How well do first-principles methods describe Cs3SbSe3 (P213)?

Volume
- expt.: 42.44 Å³/atom (diffraction)
- calculated, GGA-PBEsol: 41.73 Å³/atom
- calculated, HSEsol: 42 Å³/atom
- calculated, r2SCAN+rVV10: 41.85 Å³/atom